DFT results

1. orthorhombic InPt3Rh (Cmcm, no. 63): OFR2 (remark: doubtful: it includes the strain energy of another functional's geometry) E_f -0.25 eV/atom
2. orthorhombic Ga4Pt4La3 (Immm, no. 71): DFT-PBEsol E_f -0.95 eV/atom
3. cubic InCu4Sb (F-43m, no. 216): DFT-PBEsol E_f 0.05 eV/atom
4. monoclinic Ga2AlInP3Sb (Pm, no. 6): MACE-MPA-0+D3(BJ) (machine-learned potential) E_f -0.25 eV/atom
5. monoclinic SrSbS2I (P2_1/m, no. 11): DFT (r2SCAN) (remark: doubtful: it includes the strain energy of another functional's geometry) E_f -1.28 eV/atom
6. monoclinic PtTiHf2S8 (P2/m, no. 10): vdW-DF-cx (remark: doubtful: it includes the strain energy of another functional's geometry) E_f -1.29 eV/atom
7. tetragonal TaNaN2 (I-42d, no. 122): PET-MAD-S 1.6 (machine-learned potential) E_f -1.11 eV/atom
8. monoclinic ordered HgS0.4Se0.6 (Cm, no. 8): BLYP+D3 (remark: doubtful: it includes the strain energy of another functional's geometry) E_f -0.38 eV/atom
9. monoclinic Sn3VSSe7 (Cm, no. 8): BEEF-vdW (remark: doubtful: it includes the strain energy of another functional's geometry) E_f -0.37 eV/atom
10. Sr2CuGa (R3m): hybrid DFT (HSE06) (remark: doubtful: it includes the strain energy of another functional's geometry) E_f -0.24 eV/atom
11. monoclinic Pd5Se4 (P2_1/c, no. 14): PET-OMAD-S (machine-learned potential) E_f -0.30 eV/atom
12. monoclinic Zr6C3N2 (C2/m, no. 12): r²SCAN+D3(BJ) E_f -1.43 eV/atom
13. tetragonal NiCoCaSi2 (I-4m2, no. 119): DFT (r2SCAN) E_f -0.58 eV/atom
14. monoclinic SiO2 (C2/m, no. 12): r²SCAN+D3(BJ)-ATM (remark: doubtful: it includes the strain energy of another functional's geometry) E_f -3.00 eV/atom [experimental value: SiO2 (P3121): formation enthalpy = -910.9 kJ/mol, or -3.147 eV/atom (298 K, Kubaschewski thermochemical tables)]
15. trigonal SnHf2S6 (P-31m, no. 162), sheet, 1 layer thick: optB88-vdW (remark: doubtful: it includes the strain energy of another functional's geometry) E_f -1.25 eV/atom
16. monoclinic NiMoB2 (P2_1/m, no. 11): hybrid DFT (HSE06) (remark: doubtful: it includes the strain energy of another functional's geometry) E_f -0.35 eV/atom
17. Zr4NiCu (I422): hybrid DFT (HSE06) (remark: doubtful: it includes the strain energy of another functional's geometry) E_f -0.15 eV/atom
18. monoclinic PrLiO2 (P2_1/c, no. 14): DFT-PBEsol E_f -2.81 eV/atom
19. orthorhombic Au2ZnMgRb2Te4 (C222, no. 21): DFT-PBEsol E_f -0.59 eV/atom
20. tetragonal ZnHg2Cd2Te5 (I-4m2, no. 119): SevenNet-l3i5 (machine-learned potential) E_f -0.35 eV/atom
21. rhombohedral ZrPbO3 (R3c, no. 161): DFT-PBEsol E_f -2.58 eV/atom
22. V2Ni3 (Cmcm): DFT (r2SCAN) E_f -0.18 eV/atom
23. Ba2In2Bi2P (C2/m): r²SCAN+D3(BJ) (remark: doubtful: it includes the strain energy of another functional's geometry) E_f -0.73 eV/atom
24. monoclinic ordered In0.6Al0.4As (C2/m, no. 12): hybrid DFT (HSE06) (remark: doubtful: it includes the strain energy of another functional's geometry) E_f -0.15 eV/atom
25. triclinic AlTi7O12 (P1, no. 1): DFT-PBEsol (remark: doubtful) E_f -2.94 eV/atom
26. TaMoRuCo5 (Amm2): DFT (r2SCAN) E_f 0.02 eV/atom
27. triclinic Ga2In2Sr3BaO10 (P1, no. 1): DFT (r2SCAN) (remark: doubtful: it includes the strain energy of another functional's geometry) E_f -2.52 eV/atom
28. orthorhombic Ga2Co3Mn (Cmmm, no. 65): SevenNet-0 (machine-learned potential) E_f -0.23 eV/atom
29. rhombohedral RhSb3S8 (R-3m, no. 166): rev-vdW-DF2 E_f -0.35 eV/atom
30. orthorhombic GaAl2Zn3Ir6 (Cmmm, no. 65): DFT-PBEsol E_f -0.50 eV/atom
31. tetragonal Pt3Co7Fe4 (P4mm, no. 99): PET-OMat-S (machine-learned potential) E_f -0.05 eV/atom
32. monoclinic SbVS4 (C2/m, no. 12): r²SCAN+rVV10 (remark: doubtful: it includes the strain energy of another functional's geometry) E_f -0.71 eV/atom